Crystal	Symmetry	System	experiment	Theory	Remark	Result
TiHf3N4	P-6m2, #187	-	-	PBEsol	-	ρph(300 K) in the ab plane 30.84 μΩ-cm; phonon contribution to the c-axis resistivity at 300 K 10.12 μΩ-cm; electron-phonon coupling strength λ 0.423; electronic mean free path at T = 300 K 8.129 nm
GaTi2	P63/mmc, #194	-4.5% biaxial (0001) strain at constant perpendicular cell length	-	PBEsol	-	ρph(300 K) in the ab plane 50.56 μΩ-cm; phonon contribution to the c-axis resistivity at 300 K 30.46 μΩ-cm; electron-phonon coupling strength λ 0.485; electronic mean free path at T = 300 K 2.805 nm
CdAg2Au	P-3m1, #164	at the lattice parameters of AuAg2In	-	PBEsol	-	ρph(300 K) in the ab plane 5.903 μΩ-cm; phonon contribution to the c-axis resistivity at 300 K 5.259 μΩ-cm; electron-phonon coupling strength λ 0.284; electronic mean free path at T = 300 K 19.68 nm
Al2Pt	P-3m1, #164	-	-	PBEsol	-	ρph(300 K) in the ab plane 9.152 μΩ-cm; phonon contribution to the c-axis resistivity at 300 K 6.820 μΩ-cm; electron-phonon coupling strength λ 0.328; electronic mean free path at T = 300 K 14.03 nm
Al2CaSi2	P-3m1, #164	-	-	PBEsol	-	ρph(300 K) in the ab plane 31.77 μΩ-cm; phonon contribution to the c-axis resistivity at 300 K 61.01 μΩ-cm; electron-phonon coupling strength λ 0.199; electronic mean free path at T = 300 K 14.98 nm
α-Hf	-	-	resistivity 32 μΩ cm (hexagonal, single crystal, in the basal plane, 273 K), resistivity 32.7 μΩ cm (hexagonal, single crystal, along c, 273 K), electron–phonon coupling constant 0.34 (by McMillan's formula, from Tc and Debye temperature, mu* = 0.13)	PBEsol	-	ρph(300 K) in the ab plane 30.61 μΩ-cm; phonon contribution to the c-axis resistivity at 300 K 27.96 μΩ-cm; electron-phonon coupling strength λ 0.412; electronic mean free path at T = 300 K 5.076 nm
IrRu2	P-3m1, #164	-	-	r2SCAN	-	ρph(300 K) in the ab plane 7.848 μΩ-cm; phonon contribution to the c-axis resistivity at 300 K 12.01 μΩ-cm; electron-phonon coupling strength λ 0.644; electronic mean free path at T = 300 K 5.619 nm
ScHfN2	P4/mmm, #123	superlattice, 1/1 stacking	-	PBEsol	-	ρph(300 K) in the ab plane 9.324 μΩ-cm; phonon contribution to the c-axis resistivity at 300 K 9.139 μΩ-cm; electron-phonon coupling strength λ 0.387; electronic mean free path at T = 300 K 11.71 nm
CaNi2Si2	I4/mmm	on the lattice of LaNi2Si2	-	PBEsol	-	ρph(300 K) in the ab plane 17.53 μΩ-cm; phonon contribution to the c-axis resistivity at 300 K 14.55 μΩ-cm; electron-phonon coupling strength λ 0.403; electronic mean free path at T = 300 K 6.477 nm
hcp Zn	P63/mmc	at 10 GPa	Zn (P63/mmc) at ambient pressure: resistivity 6 μΩ cm (along c, heading says room temperature, text says near 0 C), electron–phonon coupling constant 0.38 (by McMillan's formula, from Tc and Debye temperature, mu* = 0.1); Zn (hexagonal, P63/mmc) at ambient pressure: resistivity 5.9 μΩ cm (single crystal, in the basal plane, 298 K)	r2SCAN	-	ρph(300 K) in the ab plane 5.981 μΩ-cm; phonon contribution to the c-axis resistivity at 300 K 4.697 μΩ-cm; electron-phonon coupling strength λ 0.286; electronic mean free path at T = 300 K 22.30 nm
NbP	P-6m2, #187	-	NbP (I41md): resistivity 73 μΩ cm (300 K); NbP (non-centrosymmetric tetragonal, I41md): resistivity 33 μΩ cm (single crystal, 300 K, electrical transport)	r2SCAN	doubtful	ρph(300 K) in the ab plane 33.34 μΩ-cm; phonon contribution to the c-axis resistivity at 300 K 15.33 μΩ-cm; electron-phonon coupling strength λ 0.096; electronic mean free path at T = 300 K 19.70 nm
sudburyite (PdSb)	P63/mmc	+3% biaxial strain in the (0001) plane	-	r2SCAN	-	ρph(300 K) in the ab plane 17.47 μΩ-cm; phonon contribution to the c-axis resistivity at 300 K 22.03 μΩ-cm; electron-phonon coupling strength λ 0.707; electronic mean free path at T = 300 K 6.131 nm
Ru3Ag	I4/mmm, #139	-	-	r2SCAN	-	ρph(300 K) in the ab plane 23.43 μΩ-cm; phonon contribution to the c-axis resistivity at 300 K 70.22 μΩ-cm; electron-phonon coupling strength λ 1.038; electronic mean free path at T = 300 K 2.322 nm
D022 Pd3Nb	I4/mmm, #139	-	-	PBEsol	-	ρph(300 K) in the ab plane 10.93 μΩ-cm; phonon contribution to the c-axis resistivity at 300 K 18.35 μΩ-cm; electron-phonon coupling strength λ 0.233; electronic mean free path at T = 300 K 12.12 nm
Ti2CS	P63/mmc, #194	-2% isotropic strain within the (0001) plane	unstrained Ti2CS (211 MAX phase, P63/mmc): resistivity 52 μΩ cm (300 K); unstrained Ti2CS (MAX phase, P63/mmc): resistivity 52 μΩ cm (300 K, residual resistivity ratio 2.3)	PBEsol	-	ρph(300 K) in the ab plane 12.30 μΩ-cm; phonon contribution to the c-axis resistivity at 300 K 13.11 μΩ-cm; electron-phonon coupling strength λ 0.109; electronic mean free path at T = 300 K 23.41 nm
L1₁-ordered CuPt	-	-	-	r2SCAN	-	ρph(300 K) in the ab plane 2.851 μΩ-cm; phonon contribution to the c-axis resistivity at 300 K 4.928 μΩ-cm; electron-phonon coupling strength λ 0.157; electronic mean free path at T = 300 K 27.88 nm
hcp Re	P63/mmc	at 7.5 GPa	Re (P63/mmc) at ambient pressure: electron–phonon coupling constant 0.46 (by McMillan's formula); Re (hcp, P63/mmc) at ambient pressure: resistivity 21.02 μΩ cm (single crystal, in the basal plane, 300 K), resistivity 17.63 μΩ cm (single crystal, along c, 300 K)	r2SCAN	-	ρph(300 K) in the ab plane 15.04 μΩ-cm; phonon contribution to the c-axis resistivity at 300 K 10.75 μΩ-cm; electron-phonon coupling strength λ 0.761; electronic mean free path at T = 300 K 5.361 nm
CdTi	P4/nmm, #129	-	-	PBEsol	-	ρph(300 K) in the ab plane 21.10 μΩ-cm; phonon contribution to the c-axis resistivity at 300 K 25.75 μΩ-cm; electron-phonon coupling strength λ 0.394; electronic mean free path at T = 300 K 8.477 nm
HfZrCN	P4/mmm, #123	at the lattice parameters of TiHfCN	-	PBEsol	-	ρph(300 K) in the ab plane 8.569 μΩ-cm; phonon contribution to the c-axis resistivity at 300 K 8.505 μΩ-cm; electron-phonon coupling strength λ 0.378; electronic mean free path at T = 300 K 13.23 nm
bct In	-	at 1 GPa	In (body-centred tetragonal, I4/mmm) at ambient pressure: resistivity 8.3 μΩ cm (in the basal plane, 273 K); In (fct, I4/mmm) at ambient pressure: electron–phonon coupling constant 0.834 (tunnelling spectroscopy); In (tetragonal, I4/mmm) at ambient pressure: resistivity 8 μΩ cm (single crystal, along c, 298 K)	r2SCAN	-	ρph(300 K) in the ab plane 8.828 μΩ-cm; phonon contribution to the c-axis resistivity at 300 K 9.262 μΩ-cm; electron-phonon coupling strength λ 1.092; electronic mean free path at T = 300 K 8.319 nm
fcc Al	-	-0.8% isotropic strain within the (111) plane	unstrained Al (Fm-3m): resistivity 2.65 μΩ cm (bulk metal), resistivity 2.8 μΩ cm (293 K), electron–phonon coupling constant 0.39 (crystalline state)	r2SCAN	-	ρph(300 K) in the ab plane 2.046 μΩ-cm; phonon contribution to the c-axis resistivity at 300 K 1.981 μΩ-cm; electron-phonon coupling strength λ 0.357; electronic mean free path at T = 300 K 28.72 nm
Zr2CN	P-3m1	-	-	r2SCAN	-	ρph(300 K) in the ab plane 40.21 μΩ-cm; phonon contribution to the c-axis resistivity at 300 K 20.82 μΩ-cm; electron-phonon coupling strength λ 0.563; electronic mean free path at T = 300 K 5.310 nm
Ni3Si	Pm-3m	-0.8% uniaxial strain along [111]	unstrained Ni3Si (Pm-3m): resistivity 90 μΩ cm (295 K, upper end of the range 80–90 quoted in a review's table), resistivity 93 μΩ cm (293 K)	PBEsol	doubtful	ρph(300 K) in the ab plane 36.35 μΩ-cm; phonon contribution to the c-axis resistivity at 300 K 35.36 μΩ-cm; electron-phonon coupling strength λ 0.109; electronic mean free path at T = 300 K 10.83 nm
kotulskite (PdTe)	P63/mmc	-1.2% uniaxial strain along [0001]	unstrained PdTe (NiAs-type hexagonal, P63/mmc): resistivity 61.7 μΩ cm (single crystal, 300 K, four-probe resistivity); unstrained PdTe (P63/mmc): electron–phonon coupling constant 0.7 (polycrystal, by McMillan's formula, McMillan formula from Tc and a Debye temperature of 200 K)	PBEsol	-	ρph(300 K) in the ab plane 23.93 μΩ-cm; phonon contribution to the c-axis resistivity at 300 K 16.39 μΩ-cm; electron-phonon coupling strength λ 0.639; electronic mean free path at T = 300 K 5.673 nm
AlB2-type TiB2	P6/mmm	+2% biaxial strain in the (0001) plane	unstrained TiB2 (P6/mmm): resistivity 7.4 μΩ cm (polycrystal, 99% dense, 298 K, four-point ac impedance), resistivity 6.5 μΩ cm (single crystal, along c, 293 K)	PBEsol	doubtful	ρph(300 K) in the ab plane 6.881 μΩ-cm; phonon contribution to the c-axis resistivity at 300 K 7.710 μΩ-cm; electron-phonon coupling strength λ 0.093
LaCuSi	P63/mmc	-	-	PBEsol	-	ρph(300 K) in the ab plane 37.07 μΩ-cm; phonon contribution to the c-axis resistivity at 300 K 147.8 μΩ-cm; electron-phonon coupling strength λ 0.271; electronic mean free path at T = 300 K 8.229 nm
MoTaCAs	P3m1, #156	-	-	r2SCAN	-	ρph(300 K) in the ab plane 85.16 μΩ-cm; phonon contribution to the c-axis resistivity at 300 K 62.17 μΩ-cm; electron-phonon coupling strength λ 0.491; electronic mean free path at T = 300 K 4.505 nm
blue gold (In2Au)	-	uniaxially strained by +1% along [001], zero transverse strain	unstrained In2Au (Fm-3m): resistivity 6.3 μΩ cm (273 K)	PBEsol	-	ρph(300 K) in the ab plane 8.105 μΩ-cm; phonon contribution to the c-axis resistivity at 300 K 7.918 μΩ-cm; electron-phonon coupling strength λ 0.408; electronic mean free path at T = 300 K 14.89 nm
WTiC	P3m1, #156	-	-	r2SCAN	doubtful	ρph(300 K) in the ab plane 83.98 μΩ-cm; phonon contribution to the c-axis resistivity at 300 K 65.76 μΩ-cm; electron-phonon coupling strength λ 0.193; electronic mean free path at T = 300 K 6.820 nm
Pt2Cu	P-3m1	-	-	r2SCAN	-	ρph(300 K) in the ab plane 6.134 μΩ-cm; phonon contribution to the c-axis resistivity at 300 K 7.620 μΩ-cm; electron-phonon coupling strength λ 0.292; electronic mean free path at T = 300 K 10.87 nm
AlB2-type HfB2	-	-	resistivity 10 μΩ cm	r2SCAN	-	ρph(300 K) in the ab plane 4.712 μΩ-cm; phonon contribution to the c-axis resistivity at 300 K 5.703 μΩ-cm; electron-phonon coupling strength λ 0.135; electronic mean free path at T = 300 K 45.89 nm
LiGa	Fd-3m	-1% biaxial strain in the (001) plane	-	PBEsol	doubtful	ρph(300 K) in the ab plane 36.75 μΩ-cm; phonon contribution to the c-axis resistivity at 300 K 33.67 μΩ-cm; electron-phonon coupling strength λ 0.288; electronic mean free path at T = 300 K 19.86 nm